At the r²SCAN+rVV10 level, MgB<sub>4</sub>(210) (Pnma) (remark: about 1.6 eV less on a face of like energy) shows a semilocal IP of 3.82 eV and an EA (semi-local DFT) of 3.38 eV. According to GW (G0W0 from r²SCAN), Be<sub>2</sub>Si<sub>2</sub>C<sub>3</sub> (I-4m2) has a calculated energy band gap of 1.8 eV. According to DFT-r2SCAN, Mn<sub>2</sub>As (P4/nmm) (remark: the magnetic order is undecided) has a maximum local magnetic moment of 3.99 Bohr magnetons, a magnetisation μ<sub>0M</sub> of 0.00 T, a modulus of the electron spin polarization P(E<sub>F</sub>) of 0.00 % and an E(lowest non-FM order) − E(FM) of -121 meV per magnetic atom. Measurements on it find an ordered moment of 3.5 μB (for Mn, neutron powder diffraction). At the r²SCAN+U+rVV10 level, FeO(ClO<sub>4</sub>) (C2/c) shows a density of 3.16 g/cc and a ΔE vs. competing phases of 162 meV/atom. At the DFT-r2SCAN level, Li<sub>8</sub>Ga(110) (I4/mmm) shows a r²SCAN adsorption energy of N of -1.20 eV. According to DFT-r2SCAN, GdPaO<sub>4</sub> (R-3m) has a ΔE vs. competing phases of -176 meV/atom. At the r²SCAN+rVV10 level, NaHf20Al5Te10 (P4/m) shows an E<sub>form</sub> of -0.6 eV per atom. According to DFT-r2SCAN, CeNbRu<sub>2</sub> (P4/mmm) has a density of 10.09 g/cc, a ΔE vs. competing phases of 98 meV/atom, a cohesive energy per atom of 6.06 eV per atom and a D(E<sub>F</sub>) of 1.17 per eV per atom. At the DFT-r2SCAN level, KLaTeO<sub>5</sub> (Pnma) shows a net magnetization of 0.0 μB/atom. According to DFT-r2SCAN, Sc<sub>2</sub>C<sub>3</sub> (I4/mmm) has an atomic volume of 12 Å³ per atom. According to r²SCANh, Al<sub>7</sub>TiV<sub>7</sub>BO<sub>28</sub> (P1) has an atomic volume of 11 Å³ per atom. According to DFT-r2SCAN, Ac<sub>5</sub>RuS<sub>4</sub> (C2/m) has a K<sub>0</sub> of 63 GPa. At the DFT-r2SCAN level, Ta18N29 (Amm2) shows an E<sub>form</sub> of -1.2 eV per atom. According to DFT-r2SCAN, LiPt2Al (P4/mmm) has a shear modulus of 76 GPa and a modulus of elasticity in tension of 198 GPa. At the DFT-r2SCAN level, Ta<sub>3</sub>W<sub>2</sub>AuSb (Cmmm) shows a density of 14.99 g/cc, a ΔE vs. competing phases of 165 meV/atom, a cohesive energy per atom of 6.53 eV per atom and a D(E<sub>F</sub>) of 0.69 per eV per atom. According to DFT-HSE06, Cu<sub>2</sub>SiO<sub>3</sub> (P2<sub>1</sub>2<sub>1</sub>2<sub>1</sub>) has a calculated direct band gap of 3.40 eV, a density of 3.16 g/cc and a ΔE vs. competing phases of 49 meV/atom.